Computed values

Within r2SCAN, a random alloy of Pt2Si1.5Sn1.5 (P63/mmc) is found to have an energy of mixing of 49.6 meV per atom, an alloy interaction parameter of 0.331 eV per shared site, a ρ of 10.74 g/cc and a volume expansion relative to Vegard's rule of 1.5 %.

F on O's site in BaHf(BO3)2 (R-3c) was studied in HSE06 (remark: further charges may be stable), where its E(+1/-1) - E_VBM equals 4.89 eV and its E_CBM - E(+1/-1) equals 1.70 eV.

Zn on In's site in wurtzite InSb (P63mc) (in the growth that favours it most) was studied in r²SCAN+rVV10 with HSE06 band edges, where its midgap formation energy equals 0.13 eV.

LaPtZn3(1 0 1) (Cmcm, No. 63) (Zn termination above LaPtZn) was studied in r2SCAN, where its vertical relaxation of surface zinc (negative towards the centre of the slab) equals 0.01 Å.

Within r2SCAN, the (1 0 0) face of malayaite (CaSnSiO5) (O termination above O and CaSnSiO, from the bulk band edges) is found to have an E_vac − E_VBM of 7.17 eV.

Within r²SCAN+rVV10 with HSE06 band edges, a sulfur vacancy (VS) in C15H13ClN2O2S (P-1, No. 2) (host decomposition products as atomic reservoirs) is found to have a midgap formation energy of 1.76 eV.

Within HSE06, SrGa2O4(0 0 1) (P2_1/c, No. 14) (3 O termination above O, from the bulk band edges) is found to have an E_vac − E_VBM of 7.49 eV.

Within r²SCAN+rVV10, TlAg2RhCl8 (P2/m, No. 10) is found to have a mean atomic volume of 23.4 Å^3/atom.

K2NaNiF6(1 0 1) (I4/mmm, No. 139) (a half-occupied layer of Na termination above K, from the bulk band edges) was studied in r²SCAN+U, where its E_vac − E_VBM equals 5.38 eV.

The (0001) surface of SrMg2N2 (P-3m1) (ending in Mg over N, from the bulk band edges) was studied in r2SCAN, where its E_vac − E_VBM equals 3.34 eV.

Within r2SCAN, Mg8Ir2Au(2 0 1) (C2/m, No. 12) (Mg termination above Mg and Mg) is found to have a vertical relaxation of surface magnesium (negative towards the centre of the slab) of -0.11 Å.

HgAsCl3 (P2_1/c, No. 14) was studied in r²SCAN+rVV10, where its mean atomic volume equals 28.5 Å^3/atom.

La2Zr2O7 (Fd-3m) was studied in r2SCAN, where its mean atomic volume equals 14.4 Å^3/atom. Experiment gives it a volume of 14.26 Å³/atom (diffraction).

Phosphorus interstitial migration in BAs (zinc-blende, 1- charge state) was studied in RPA+ on r²SCAN's orbitals (remark: r2SCAN's gap at that k-point is only 0.23 eV in one structure, and the RPA is unsure at small gaps; r2SCAN's own value at that k-point differs by 0.38 eV from that with the cell's usual sampling, so the defect's levels disperse or its state differs; this method missed its lab check), where its migration energy for three-dimensional diffusion equals 1.61 eV.

A neutral silicon vacancy (VSi) in Ti4SiC2 (Cmcm, No. 63) (silicon chemical potential at its upper limit) was studied in r2SCAN, where its E_form equals 2.67 eV.

Within r2SCAN, SrSiN2(1 1 0) (P2_1/c, No. 14) (N termination above Si, N and Sr) is found to have a vertical relaxation of surface nitrogen (negative towards the centre of the slab) of -0.26 Å.

ordered Ba0.5Sr0.5TiO3(1 1 0) (I4mm, No. 107) (Ti2O4 termination above BaSrO2, from the bulk band edges) was studied in r2SCAN, where its E_vac − E_VBM equals 6.62 eV.

A fluorine dopant on an oxygen site (FO) in alpha-Al2O3 (R-3c, No. 167) was studied in PBE0, where its E(+1/-1) - E_VBM equals 7.90 eV.

Within r2SCAN, KZnBe3F9(11-20) (P-6c2, No. 188) (a half-occupied layer of Be2F4 termination above F) is found to have a γ_surf of 0.73 J/m^2.

Co migration by the vacancy mechanism in W (Im-3m) (bcc, on W's site, paired with a vacancy of W) was studied in r2SCAN, where its migration barrier in all three dimensions equals 1.84 eV, its peak energy of the highest guest-atom jump equals 0.92 eV, its activation energy of diffusion equals 5.36 eV, its E_f^vac equals 3.67 eV and its solute–vacancy binding energy E_b (E_b > 0 for attraction) equals 0.15 eV. When W (phase not stated) is measured, the activation energy of diffusion is 418 kJ/mol (for Co, 1365 to 1533 K).

A nitrogen dopant on a silicon site (NSi) in orthorhombic inverse perovskite Ca3SiO (Pnma, No. 62) was studied in r²SCAN with HSE06 band edges, where its zero-phonon line (ZPL) for hole capture at q = 0 equals 0.43 eV and its relaxation energy E_rel (hole capture, initial charge 0) equals 0.30 eV.

A silicon dopant on an aluminum site (SiAl) in CuAlTeS (Cc, No. 9) was studied in r²SCAN with HSE06 band edges, where its number of unpaired electrons in the +1 charge state equals 0.00, its number of unpaired electrons in the 0 charge state equals 1 and its number of unpaired electrons in the -1 charge state equals 0.00.

The (0 0 1) face of anorpiment (As2S3) (P-1, No. 2) (S termination above As, S, As, S and S, from the bulk band edges) was studied in HSE06, where its E_vac − E_VBM equals 6.03 eV.

Within HSE06, an oxygen vacancy (VO) in α-BeO is found to have an E(+2/+1) - E_VBM of 4.02 eV, an E_CBM - E(+2/+1) of 5.55 eV, an E(+1/0) - E_VBM of 4.08 eV, an E_CBM - E(+1/0) of 5.49 eV, an E(0/-2) - E_VBM of 8.41 eV and an E_CBM - E(0/-2) of 1.17 eV.